formula	space group	case	theory	result	experimental value
body-centered cubic vanadium	-	at 6 GPa	WC	cell volume per atom 12.6 Å³/atom	V (Im-3m) at ambient pressure: volume = 13.88 Å³/atom (diffraction)
MgCu3O4	Pm	-	PBEsol	cell volume per atom 11.1 Å³/atom	-
CsKY2Cd2N4	I-42m	+0.8% biaxial strain in the (001) plane	PBEsol	a 5.945 Å; unit cell dimension c 13.22 Å; mass per unit volume 4.482 g/cm³; mean nearest-neighbor separation 2.448 Å; shortest K–neighbor distance in the first coordination shell 3.125 Å; longest K bond length in the first coordination shell 3.226 Å	-
EuBiO2Cl	Cmcm	-	PBE+U	a 5.780 Å; b-axis lattice constant 12.66 Å; unit cell dimension c 5.665 Å	-